Computed values

With HSE06@PBE, we obtain for Pb2BiTaO6 (R-3, no. 148) (ε_[11-20] = +2%, uniaxial) a computed band gap of 2.87 eV.

With PET-OMat-S (machine-learned potential), we obtain for HfCrNbN3 (I4mm) a lowest optical phonon at the zone centre (negative if imaginary) of 32.74 cm⁻¹.

With MACE-MPA-0 (machine-learned potential), we obtain for corundum-type titanium(III) oxide (R-3c, no. 167) (ε_[0001] = +1.5%, uniaxial) a volume of 10.6 Å³ per atom. Measurements on unstrained Ti2O3 (R-3c) find a volume of 10.53 Å³/atom (diffraction).

With revPBE+D3(BJ), we obtain for Hg2SeS (P-4m2, no. 115) ((100) biaxial strain, ε = -3.6%) a volume of 26.6 Å³ per atom.

With DFT (LDA), we obtain for zinc-blende CdS (F-43m) a volume of 23.7 Å³ per atom. Experiment gives CdS (F-43m) a volume of 24.81 Å³/atom (diffraction).

Calculations on Zn8S7Te (P3m1, no. 156) (ε_[11-20] = +2.4%, uniaxial) with DFT-PBEsol yield a volume of 20.4 Å³ per atom.

With DFT-PBE, we obtain for TaNb4N5 (P-6m2, no. 187) a computed band gap of 0.00 eV.

With WC, we obtain for K2TaNbO6 (Fm-3m, no. 225) a formation energy of -2.79 eV per atom.

Calculations on InGa3Se3S (P3m1, no. 156) (ε_[0001] = +0.5%, uniaxial) with PBE+D3(BJ) yield an electron effective mass of 0.12 electron masses.

Calculations on demicheleite-(Br) (bismuth sulfobromide) ((100) biaxial strain, ε = -3%) with PBE+D3(BJ) yield a static dielectric constant of 29.3.

With optB86b-vdW+U, we obtain for scandium arsenate (I-4, no. 82) a computed band gap of 4.51 eV.

Calculations on Mg2CdZnS4 (P3m1, no. 156) with PET-OMAD-S+D3(BJ) (machine-learned potential) yield a bulk modulus of 65 GPa.

Calculations on CaPt2Cd (Fm-3m, no. 225) with AM05 yield a lowest optical phonon at the zone centre (negative if imaginary) of 71.18 cm⁻¹.

With rev-vdW-DF2, we obtain for NaCl-type molybdenum mononitride a density of states within about 0.2 eV of the Fermi level of 0.858 states/eV per atom and a mean Fermi velocity of 5.912 10⁵ m/s.

Calculations on SnGeO2 (Cmc21) (at 4.5 GPa) with GLLB-SC yield an electron effective mass of 0.33 electron masses.

Calculations on aluminum telluride (R3, no. 146) (sheared by +3% between the [1-100] and [0001] axes) with BLYP (remark: doubtful) yield a hole mass (harmonic mean over directions) of 0.503 m_e.

Calculations on PtRuNi2Si4 (Pm, no. 6) ((001) biaxial strain, ε = -0.8%) with DFT-PBE yield a volume of 13.3 Å³ per atom.

With DFT-PBEsol, we obtain for tetragonal copper(I) tetraiodomercurate(II) a bulk modulus of 21 GPa.

Calculations on gold diantimonide (Fm-3m, no. 225) with BLYP yield a density of states within about 0.2 eV of the Fermi level of 0.338 states/eV per atom and a mean Fermi velocity of 10.76 10⁵ m/s.

Calculations on NiSi2 (I4/mmm) with PET-OMat-S (machine-learned potential) yield a volume of 12.8 Å³ per atom. In the lab, NiSi2 (Fm-3m) shows a volume of 13.17 Å³/atom (diffraction).

With rev-vdW-DF2, we obtain for NbMoSe4 (P-6m2, no. 187) ((0001) biaxial strain, ε = -3.6%) a strain normal to the (0001) plane of 1.621 %.

With DFT-r2SCAN, we obtain for TaNbN2 (P3m1, no. 156) a density of states within about 0.4 eV of the Fermi level of 0.166 states/eV per atom.

Calculations on Hf3ZrSe8 (C2/m, no. 12) (+2% (100) biaxial strain, out-of-plane dimension fixed) with r2SCAN+rVV10 yield a hole mass (harmonic mean over directions) of 0.586 m_e.

With PET-OMat-S (machine-learned potential), we obtain for ScInN2 (P3m1, no. 156) a volume of 15.3 Å³ per atom.